Computed values

According to DFT-r2SCAN, AuRh$_{15}$Mn$_{16}$Si$_{16}$ (#8) has a maximum on-site magnetic moment of 3.81 μ_B, a saturation magnetization of 1.06 T, a magnitude of the spin polarisation of the Fermi-level density of states of 24 % and an energy of the lowest non-ferromagnetic order relative to the ferromagnetic state of 20 meV per magnetic atom. According to r2SCAN+rVV10, Sr3SiO (Pnma) has a theoretical density of 4.02 g/cm³, a signed distance to the hull of all other phases (positive above) of -24 meV per atom and a cohesive energy (E$_{coh}$) of 4.23 eV per atom. According to DFT-r2SCAN, ScSbS$_{3}$ (#11) has a r2SCAN high-frequency relative permittivity of 8.16. At the DFT-HSE06 level, LaKSiS$_{4}$ (#4) shows a calculated E$_{gap}$ of 3.81 eV. At the DFT-r2SCAN level, NiCaSi$_{3}$ (#65) shows a shear modulus of 75 GPa and a Young's modulus of 181 GPa. At the DFT-r2SCAN level, the NbCsN$_{2}$ (111) surface (#227) (remark: may be polar) shows a surface energy of 1.18 J/m^2. According to DFT-r2SCAN, CuAu-ordered copper aluminium diselenide has an atomic volume of 21.5 A^3/atom. In experiments on CuAlSe2 (I-42d), the volume is 21.54 Å³/atom (diffraction). At the a search for surface states (r2SCAN+rVV10) level, Sc3InS6 (Fdd2) (remark: a learned potential puts a cut that couldn't be used 0.06 J/m² lower) shows a calculated E$_{g}$(surface, semilocal) of 1.57 eV. At the derived from HSE06, and from the study of doping limits (r2SCAN+rVV10, against HSE06's band edges) level, ordered Hg$_{0.5}$Cd$_{0.5}$S (#156) shows a separation of the n-type and p-type Fermi-level pinning energies of 1.72 eV. At the r2SCAN+rVV10 level, Bi$_{2}$WO$_{10}$Te$_{2}$ (#15) shows a theoretical density of 7.93 g/cm³, a signed distance to the hull of all other phases (positive above) of -10 meV per atom and a cohesive energy (E$_{coh}$) of 4.73 eV per atom. At the DFT-r2SCAN level, IrMg$_{2}$Gd (#63) shows a specific surface energy of the easiest face in its most favourable termination of 0.77 J/m^2 and a work function of the most stable termination of the lowest-energy surface of 3.10 eV. According to DD-RSH-CAM, Na$_{2}$SiTeO$_{6}$ (#146) has a calculated DD-RSH-CAM band gap of 7.58 eV. At the DFT-r2SCAN level, Ni$_{7}$Ge (#225) shows a maximum on-site magnetic moment of 0.88 μ_B, a saturation magnetization of 0.51 T, a magnitude of the spin polarisation of the Fermi-level density of states of 68 % and an energy of the lowest non-ferromagnetic order relative to the ferromagnetic state of 33 meV per magnetic atom. According to DFT-r2SCAN, ReZr$_{4}$Ca$_{7}$O$_{16}$ (#1) has an atomic volume of 13.3 A^3/atom. At the DFT-r2SCAN level, Zn$_{3}$Pt$_{2}$Y$_{3}$ (#63) shows a total magnetic moment per atom of 0.00 μB/atom. At the r2SCAN+U+rVV10 level, the MgAg$_{2}$O$_{4}$ (001) surface (#141) shows a surface energy of 0.85 J/m^2.